Computed values

* ScIrAl2, (001) film, ~14 Å thick, indexed on the ordered crystal's axes, outermost Al replaced by Ga: PBEsol calculated bandgap energy 0.00 eV
* Pd3Ni3AgAu2In6 (R3): HSE06 calculated bandgap energy 0.00 eV
* Hg3Mg2S4Se (Imm2): PBEsol calculated bandgap energy 0.00 eV
* neptunium diarsenide (NpAs2) (P4/nmm): HSE12s calculated bandgap energy 0.00 eV
* Ti2W2Co3PtSi8 (C2/m): EV93 calculated bandgap energy 0.00 eV
* (10-10) Sc3Zn4Si2 surface (P-62m), d_slab = 22.2 Å: r2SCAN+D3(BJ)-ATM calculated bandgap energy 0.00 eV
* MgCd7Si4 (P-43m): HSEsol calculated bandgap energy 0.00 eV
* ZrCo2P2 (P-3m1): HSEsol+SOC calculated bandgap energy 0.00 eV
* Ti2TaGe (P4/mmm): HSE12+SOC calculated bandgap energy 0.00 eV
* (001) TaRhP surface (Pnma), d_slab = 7.1 Å: HSE06 calculated bandgap energy 0.00 eV; vs experimental value: bulk TaRhP (C37 (Co2Si type), Pnma): band gap 0 eV (a metal, no gap)
* gadolinium orthochromite (GdCrO3) (Pnma), (100) slab, d_slab = 11.0 Å: HISS (remark: not the ground state) calculated bandgap energy 4.25 eV; vs experimental value: bulk GdCrO3 (Pnma): band gap 3.21 eV (powder, UV-Vis diffuse reflectance)
* Ca2H3Br (P-3m1), (11-20) surface, 11.6 Å film: HISS calculated bandgap energy 3.19 eV
* (001) Ir4Al surface (I4/m), d_slab = 9.6 Å: r2SCAN+SOC calculated bandgap energy 0.00 eV
* Ge3AsP2 (C2/m): sX-LDA calculated bandgap energy 0.77 eV
* (110) MnP-type palladium monosilicide surface (Pnma), d_slab = 7.3 Å: HSE06 calculated bandgap energy 0.00 eV; vs experimental value: bulk PdSi (B31, Pnma): band gap 0 eV (a metal, no gap)
* KTiS2 (R-3m): r2SCAN calculated bandgap energy 0.00 eV